PbSn3S4 (space group Pm); r2SCAN+rVV10; lattice parameter a 6.233 Å; unit cell dimension b 4.063 Å; c lattice constant 8.325 Å
trigonal Ca₂NiC₂ (space group P-3m1, trigonal); DFT-PBEsol; lattice parameter a 4.427 Å; c lattice constant 4.943 Å; crystallographic density Dx 3.223 g/cm3; average nearest-neighbor distance 1.936 Å; min. internuclear distance 1.333 Å
monoclinic As₂Se₃ (space group C2/m, monoclinic), substitutional Cu on the As site (6-fold site), 1 in 12; r2SCAN+rVV10; lattice parameter a 13.51 Å; unit cell dimension b 3.711 Å; c lattice constant 9.455 Å; mean distance between the dopant and its 6 nearest neighbours 2.581 Å; relative change in volume per atom -2.450 %
trigonal Nb₂Pt₃S₆Se₄ (space group P3m1, trigonal), substitutional Al on the Nb site (next to 6 S), 1 in 6; r2SCAN+rVV10; lattice parameter a 3.555 Å; c lattice constant 27.96 Å; mean distance between the dopant and its 6 nearest neighbours 2.431 Å; relative change in volume per atom -0.036 %
La2Pd6BSn (space group C2/m); DFT-r2SCAN; lattice parameter a 10.06 Å; unit cell dimension b 5.807 Å; c lattice constant 7.461 Å
orthorhombic Na₂Ga₂GeSe₆ (space group Fdd2, orthorhombic); DFT-r2SCAN; lattice parameter a 13.23 Å; unit cell dimension b 23.86 Å; c lattice constant 7.638 Å
cubic Sr₃ZnN (space group Pm-3m, cubic); DFT-r2SCAN; lattice parameter a 5.234 Å
hcp Co, Be on a lattice site, 1 in 36; DFT-r2SCAN; lattice parameter a 2.468 Å; c lattice constant 4.003 Å; mean distance between the dopant and its 12 nearest neighbours 2.440 Å; relative change in volume per atom -0.244 %
hexagonal Ta₂Fe₃Ga (space group P6₃/mmc, hexagonal), substitutional Hg on the Ga site, 1 in 6; DFT-r2SCAN; lattice parameter a 4.850 Å; c lattice constant 8.093 Å; mean distance between the dopant and its 6 nearest neighbours 2.559 Å; relative change in volume per atom 1.333 %
monoclinic Ag₄HgGe₂S₇ (space group Cc, monoclinic); DFT-r2SCAN; lattice parameter a 17.63 Å; unit cell dimension b 6.815 Å; c lattice constant 10.59 Å; conventional-cell β 92.82 degrees [lab value: a = 17.455, b = 6.809, c = 10.534 Å (on the paper's own axes)]
cubic MnIrCoGe (space group F-43m, cubic), substitutional Sn on the Ge site, 25% Sn; DFT-PBEsol; lattice parameter a 5.940 Å; mean distance between the dopant and its 8 nearest neighbours 2.641 Å; relative change in volume per atom 3.017 %
HfTiSb (space group P4/nmm), Bi substituting for Sb, 1 in 8; DFT-r2SCAN; lattice parameter a 3.921 Å; c lattice constant 7.889 Å; mean distance between the dopant and its 9 nearest neighbours 2.913 Å; relative change in volume per atom 0.757 %
orthorhombic Mg₅PdZn₂ (space group Fmmm, orthorhombic), substitutional Au on the Pd site, 1 in 8; DFT-PBEsol; lattice parameter a 9.800 Å; unit cell dimension b 9.881 Å; c lattice constant 12.22 Å; mean distance between the dopant and its 10 nearest neighbours 2.926 Å; relative change in volume per atom 0.333 %
tetragonal NiAlNO (space group P4/nmm, tetragonal); DFT-r2SCAN; lattice parameter a 3.587 Å; c lattice constant 6.447 Å; crystallographic density Dx 4.632 g/cm3; average nearest-neighbor distance 1.871 Å; min. internuclear distance 1.815 Å
monoclinic Hf₂PtSe₃Te₃ (space group Cm, monoclinic); HSE06+D3; lattice parameter a 14.64 Å; unit cell dimension b 3.848 Å; c lattice constant 8.912 Å; crystallographic density Dx 8.137 g/cm3; average nearest-neighbor distance 2.634 Å; conventional-cell β 107.7 degrees
GaAl4BP6 (space group P1); DFT-r2SCAN; lattice parameter a 3.737 Å; unit cell dimension b 6.187 Å; c lattice constant 9.976 Å
tetragonal Zr₄VCN₄ (space group I4mm, tetragonal); DFT-r2SCAN; lattice parameter a 3.238 Å; c lattice constant 22.61 Å; crystallographic density Dx 6.778 g/cm3; average nearest-neighbor distance 2.203 Å; min. internuclear distance 2.097 Å
hexagonal Hf₂InN (space group P6₃/mmc, hexagonal), substitutional Nb on the Hf site, 1 in 16; DFT-r2SCAN; lattice parameter a 3.221 Å; c lattice constant 14.81 Å; mean distance between the dopant and its 3 nearest neighbours 2.259 Å; relative change in volume per atom -0.566 %
triclinic Na₂H₄NiSe₂O₁₀ (space group P-1, triclinic); DFT-HSE06; lattice parameter a 5.527 Å; unit cell dimension b 5.967 Å; c lattice constant 7.245 Å [lab value: a = 5.912, b = 7.182, c = 5.511 Å (structure determination, on the paper's own axes)]
rhombohedral ordered Ga₀.₁₂₅Al₀.₈₇₅As₀.₅Sb₀.₅ (space group R3m, rhombohedral); DFT-r2SCAN; lattice parameter a 4.188 Å; c lattice constant 82.25 Å
Zr4As3 (space group I-43d); DFT-r2SCAN; lattice parameter a 8.163 Å
orthorhombic AgZn₂GaSe₄ (space group Fmm2, orthorhombic); DFT-HSE06; lattice parameter a 8.269 Å; unit cell dimension b 8.272 Å; c lattice constant 11.25 Å; crystallographic density Dx 5.387 g/cm3; average nearest-neighbor distance 2.460 Å; average nearest-neighbor distance around Ga (CN = 4) 2.417 Å
tetragonal Nb₆WZn (space group I4/mmm, tetragonal); DFT-r2SCAN; lattice parameter a 4.625 Å; c lattice constant 12.97 Å
orthorhombic Y₂RhNiAl (space group Imm2, orthorhombic); DFT-r2SCAN; lattice parameter a 4.149 Å; unit cell dimension b 8.398 Å; c lattice constant 5.564 Å; crystallographic density Dx 6.277 g/cm3; average nearest-neighbor distance 2.659 Å; min. internuclear distance 2.489 Å
MgSiO3 post-perovskite (space group Cmcm), Ru substituting for Mg, 1 in 12; DFT-HSE06; lattice parameter a 2.677 Å; unit cell dimension b 9.169 Å; c lattice constant 6.680 Å; mean distance between the dopant and its 8 nearest neighbours 2.278 Å; relative change in volume per atom 1.358 %
triclinic Sn₃Ge₄ (space group P-1, triclinic), substitutional Si on the Sn site (site 3 of 3), 1 in 12; DFT-r2SCAN; lattice parameter a 4.259 Å; unit cell dimension b 7.367 Å; c lattice constant 12.79 Å; mean distance between the dopant and its 4 nearest neighbours 2.455 Å; relative change in volume per atom -2.170 %
tetragonal MgAu₅Bi (space group P4/mmm, tetragonal); DFT-r2SCAN; lattice parameter a 4.059 Å; c lattice constant 8.622 Å
Nb2V2CN3 (space group P3m1); DFT-r2SCAN; lattice parameter a 2.906 Å; c lattice constant 10.64 Å
Sr4Cu3Ga (space group Pmm2), Sn substituting for Cu (site 2 of 3), 1 in 12; DFT-r2SCAN; lattice parameter a 4.492 Å; unit cell dimension b 4.556 Å; c lattice constant 11.55 Å; mean distance between the dopant and its 2 nearest neighbours 2.808 Å; relative change in volume per atom 2.093 %
orthorhombic ordered Sb₂Se₁.₅Te₁.₅ (space group Immm, orthorhombic); DFT-PBEsol; lattice parameter a 4.261 Å; unit cell dimension b 6.050 Å; c lattice constant 21.62 Å; crystallographic density Dx 6.595 g/cm3; average nearest-neighbor distance 2.950 Å; min. internuclear distance 2.888 Å
tetragonal Sc₂ZrIn (space group I-4m2, tetragonal); DFT-r2SCAN; lattice parameter a 4.359 Å; c lattice constant 9.605 Å; crystallographic density Dx 5.386 g/cm3; average nearest-neighbor distance 3.082 Å; min. internuclear distance 3.082 Å
ZnIn2Se4 (space group I41/amd); DFT-r2SCAN; lattice parameter a 7.901 Å; c lattice constant 11.17 Å